First-principles data

DFT (r2SCAN) predicts that hexagonal Zr3In [P63/mmc, no. 194] has an atomic volume of 22.5 Å³/atom. When Zr3In (Pm-3m) is measured, the volume is 22.18 Å³/atom (diffraction).
DFT (r2SCAN) gives monoclinic Y2PtGe [P21/m, no. 11] an atomic volume of 22.9 Å³/atom.
DFT (r2SCAN) predicts that orthorhombic YMn2B6 [Immm, no. 71] has an atomic volume of 9.1 Å³/atom.
r²SCAN+rVV10 predicts that tetragonal K2Ga3 [I4/mmm, no. 139] has an atomic volume of 26.8 Å³/atom.
r²SCAN+rVV10 predicts that orthorhombic Hf3ZnN [Cmcm, no. 63] has an atomic volume of 16.1 Å³/atom.
DFT (r2SCAN) predicts that monoclinic Er3Co2Ge4 [C2/m, no. 12] has an atomic volume of 18.2 Å³/atom.
hybrid DFT (HSE06) predicts that YScO3 [Pnma] has an atomic volume of 12.2 Å³/atom.
hybrid DFT (HSE06) gives tetragonal AgZn2AlSe4 [I-42m, no. 121] an atomic volume of 23.9 Å³/atom.
hybrid DFT (HSE06) predicts that monoclinic Cu2MgIn2S5 [Cm, no. 8] has an atomic volume of 21.8 Å³/atom.
r²SCAN+rVV10 predicts that tetragonal LiSc4O5 [I4/m, no. 87] has an atomic volume of 10.4 Å³/atom.
r²SCAN+rVV10 gives orthorhombic Sr2CaSb2 [Ibam, no. 72] an atomic volume of 37.7 Å³/atom.
rev-vdW-DF2 predicts that orthorhombic ThRh2In2 [Cmc21, no. 36] has an atomic volume of 21.2 Å³/atom.
hybrid DFT (HSE06) predicts that monoclinic Na2MgSiO4 [Pc, no. 7] has an atomic volume of 12.7 Å³/atom. Measurements on Na2MgSiO4 (Pc) find a volume of 12.65 Å³/atom (diffraction).
r²SCAN+rVV10 gives tetragonal CaMg2H6 [P4/mmm, no. 123] an atomic volume of 11.7 Å³/atom.
DFT (r2SCAN) gives tetragonal Ti3GeO8 [I-42m, no. 121] an atomic volume of 9.6 Å³/atom.
r²SCAN+rVV10 gives rhombohedral Sr3Bi2Te2S4 [R-3m, no. 166] an atomic volume of 29.5 Å³/atom.
DFT (r2SCAN) predicts that rhombohedral ZrTa2C2 [R-3m, no. 166] has an atomic volume of 13.5 Å³/atom.
DFT (r2SCAN) predicts that rhombohedral HfNb2C2 [R-3m, no. 166] has an atomic volume of 13.5 Å³/atom.
r²SCAN+rVV10 gives L12 niobium trialuminide an atomic volume of 15.6 Å³/atom.
r²SCAN+rVV10 predicts that tetragonal Th5SbTe4 [I4/m, no. 87] has an atomic volume of 31.4 Å³/atom.
hybrid DFT (HSE06) predicts that zinc blende cobalt(II) oxide has an atomic volume of 11.8 Å³/atom. As measured, CoO (Fm-3m) has a volume of 9.71 Å³/atom (diffraction).
r²SCAN+rVV10 predicts that half-Heusler ScPtSb [F-43m, no. 216] has an atomic volume of 21.1 Å³/atom.
DFT (r2SCAN) gives tetragonal Y2MgGa2 [P4/mbm, no. 127] an atomic volume of 23.3 Å³/atom.
r²SCANh predicts that Bi24B2O39 [P1] has an atomic volume of 16.1 Å³/atom.
DFT (r2SCAN) predicts that Heusler Rh2CuSn has an atomic volume of 14.6 Å³/atom. Experiment gives it a volume of 14.51 Å³/atom (diffraction).
DFT (r2SCAN) gives LiN [Immm] an atomic volume of 8.9 Å³/atom.
r²SCAN+U predicts that monoclinic CuHgMn2O6 [C2/m, no. 12] has an atomic volume of 14.3 Å³/atom.
DFT (r2SCAN) predicts that trigonal Ba2PdSn6 [P-3m1, no. 164] has an atomic volume of 29.2 Å³/atom.
r²SCAN+rVV10 gives rhombohedral Pd12Cu6Sb [R-3, no. 148] an atomic volume of 14.0 Å³/atom.
r²SCAN+D4 gives orthorhombic AgAsS [Pca21, no. 29] an atomic volume of 20.2 Å³/atom.
r²SCANh predicts that trigonal Mg2VO3 [P-3m1, no. 164] has an atomic volume of 9.4 Å³/atom.
DFT (r2SCAN) predicts that hexagonal Ru3Rh7 [P-6m2, no. 187] has an atomic volume of 13.7 Å³/atom.